DFT results

Compound & Space group & measured & Method & Remark & Bulk modulus B [GPa] \\
\hline
Pd3V & Pm-3m & Pd3V (I4/mmm): bulk modulus 180.3 GPa (ultrasonic sound velocities at 10 MHz) & PBEsol & not the ground state & 212 \\
CrHf2N3 & I4/mmm & - & PET-OMat-S (machine-learned potential) & - & 238 \\
ScInW2O8 & P-3m1 & - & PET-OMat-S (machine-learned potential) & - & 32 \\
Al8CuRu3 & Immm & - & PBEsol & - & 160 \\